Computed values

1. Tl3ClBr2 (P-3m1): MACE-MPA-0 (machine-learned potential) (remark: without LO-TO splitting) highest optical phonon frequency at Γ 167 cm⁻¹
2. InSn2Au3 (P-6m2): DFT (PBEsol) (remark: without LO-TO splitting) highest optical phonon frequency at Γ 153 cm⁻¹
3. phosphorus (P) (P2/m): rVV10 (remark: without LO-TO splitting) highest optical phonon frequency at Γ 449 cm⁻¹ [experiment: P (orthorhombic A17 black phosphorus, Cmce): highest zone-centre phonon 467 cm⁻¹ (Raman)]
4. La2S2Te (Immm): DFT (PBEsol) (remark: without LO-TO splitting) highest optical phonon frequency at Γ 263 cm⁻¹
5. LiAlO2 (I-42d): vdW-DF (remark: without LO-TO splitting) highest optical phonon frequency at Γ 727 cm⁻¹
6. ScInN2 (Amm2): DFT (PBEsol) (remark: without LO-TO splitting) highest optical phonon frequency at Γ 561 cm⁻¹
7. BaAg2S2 (P-3m1): DFT (r2SCAN) (remark: without LO-TO splitting) highest optical phonon frequency at Γ 255 cm⁻¹
8. BaMg2Cu2 (I4/mmm): DFT (r2SCAN) (remark: without LO-TO splitting) highest optical phonon frequency at Γ 244 cm⁻¹
9. NiCoTaHf (Amm2): SevenNet-0 (machine-learned potential) (remark: without LO-TO splitting) highest optical phonon frequency at Γ 249 cm⁻¹
10. Nb3Ta2Ti (P4/mmm), at the lattice parameters of TiTa2Mo3: hybrid DFT (HSE06) (remark: without LO-TO splitting) highest optical phonon frequency at Γ 232 cm⁻¹
11. NiCr4AgTe8 (F-43m): PET-OMat-S (machine-learned potential) (remark: without LO-TO splitting) highest optical phonon frequency at Γ 234 cm⁻¹
12. ordered Hg0.5Zn0.5Te (I-42d), at 1.5 GPa: DFT (PBEsol) (remark: without LO-TO splitting) highest optical phonon frequency at Γ 194 cm⁻¹